Calculations on hexagonal GaInTi4 (P-6m2, hexagonal) with PBEsol (remark: without LO-TO splitting) yield a top optical phonon of 298 cm-1.
Calculations on trigonal AlSi2Y (P-3m1, trigonal) with HISS (remark: doubtful) yield a density of states within about 0.2 eV of the Fermi level of 0.264 states/eV per atom.
Calculations on WCo2 (Immm) with AM05 yield a calculated band gap of 0.00 eV.
Calculations on hexagonal CNV2 (P-6m2, hexagonal) with AM05 yield a density of states within about 0.2 eV of the Fermi level of 0.566 states/eV per atom and a mean Fermi velocity of 4.065 10⁵ m/s.
With PBEsol on HSE06 bands with spin–orbit coupling, we obtain for trigonal CaS3Sr2 (P-3m1, trigonal) an electron mobility at 300 K (mean over directions) of 57.70 cm²/(V s), an electron mobility at 300 K (in the basal plane) of 57.83 cm²/(V s) and an electron mobility at 300 K (along c) of 57.46 cm²/(V s).
Calculations on trigonal strontium arsenide (Sr3As2) (P-3m1, trigonal) with PBEsol yield a hole mass (harmonic mean over directions) of 0.254 m_e, a shear modulus (Hill average) of 17.54 GPa, a Young's modulus (Hill average) of 45.30 GPa, an elastic constant C11 of 67.86 GPa and an elastic constant C12 of 31.03 GPa.
With PBEsol, we obtain for monoclinic calcium indate (CaIn2O4) (P21/m, monoclinic) a volume of 14.1 Å³/atom.
Calculations on tetragonal lanthanum nickel borocarbide (LaNi2B2C) (I4/mmm, tetragonal) with PBEsol+U yield a density of states within about 0.2 eV of the Fermi level of 0.369 states/eV per atom.
With PBEsol, we obtain for monoclinic Pb6S5Te (C2/m, monoclinic) an elastic Debye temperature of 214.2 K.
Calculations on BaYSe2F (P4/mmm) (-2% biaxial strain in the (001) plane) with HISS yield a calculated smallest direct gap of 3.134 eV.
Calculations on rhombohedral lanthanum ferrite (R-3c, rhombohedral) (ε_biax = +1.2% in the (0001) plane) with vdW-DF-C09 yield a density of states within about 0.2 eV of the Fermi level of 0.609 states/eV per atom, a spin polarisation near the Fermi level of -49.72 % and a largest spin moment on one atom of 3.138 μB. Experimentally, unstrained LaFeO3 (Pnma) has an ordered moment of 3.77 μB (powder, for Fe, time-of-flight neutron diffraction).
Calculations on trigonal Cu3PtRh2 (P3m1, trigonal) with PBEsol yield a volume of 12.9 Å³/atom.